As5Ga3In3Sb (space group Pmm2)
functional: r²SCAN+SOC
heat of formation: -0.4 eV atom⁻¹

Mn (space group Fm-3m)
functional: HSE06
D(E) averaged from about 0.4 eV below to about 0.4 eV above EF: 0.628 states/eV per atom

MgLa2TiO6 (space group C2/m)
functional: HSE06
mean atomic volume: 12 Å^3/atom
experiment: MgLa2TiO6 (P21/c): volume = 12.10 Å³/atom (diffraction)

BBr2CsMgO3Zn (space group R3)
functional: SevenNet-l3i5 (machine-learned potential)
remark: without LO-TO splitting
maximum zone-center phonon frequency (no LO-TO splitting): 1207 cm^-1